Calculated properties

CaFe2O4-type SrIn$_2$O$_4$ was studied in MS2, where its lattice constant a equals 9.833 Å, its lattice constant b equals 3.279 Å and its lattice constant c equals 11.527 Å. In experiments on it, a = 9.809, b = 3.265, c = 11.449 Å (diffraction, on the paper's own axes).
Within RPBE, rock-salt EuS is found to have an energy of formation of -2.08 eV per atom. In the lab, it shows a formation enthalpy of -2.298 eV/atom (rock-salt, 298 K).
hexagonal YAlO3 (P63/mmc) was studied in revTPSS, where its energy of formation equals -3.29 eV per atom. Measurements on YAlO3 (perovskite, Pnma) find a formation enthalpy of -1813.4 kJ/mol (298 K).
Within PBE+U, rock-salt CrN is found to have a highest phonon at Γ with LO-TO splitting of 629 cm⁻¹ and a LO phonon at Γ of 629 cm⁻¹.
cubic CoPt$_3$ (Pm$\bar{3}$m) was studied in OFR2, where its elastic constant C33 equals 355 GPa, its elastic constant C44 equals 120 GPa and its elastic constant C66 equals 120 GPa. When CoPt3 (Pm-3m) is measured, the C44 is 102 GPa (L12 ordered (Cu3Au type), single crystal, 300 K, inelastic neutron scattering).
orthorhombic NaIn(TeO$_3$)$_2$ (Pbca) (r2SCAN-optimized structure) was studied in r2SCAN with spin-orbit coupling, where its computed band gap equals 3.51 eV.
Within r2SCANh, chalcopyrite ZnGeAs$_2$ (I$\bar{4}$2d) (r2SCAN-optimized structure) is found to have a computed band gap of 1.08 eV. Experiment gives it a band gap of 1.15 eV (chalcopyrite, at Γ).
cubic Ba$_4$Ag$_3$Ge$_{20}$ (Pm$\bar{3}$n) was studied in r2SCANh, where its volume equals 23.7 Å³ per atom. Experimentally, it has a volume of 23.59 Å³/atom (diffraction).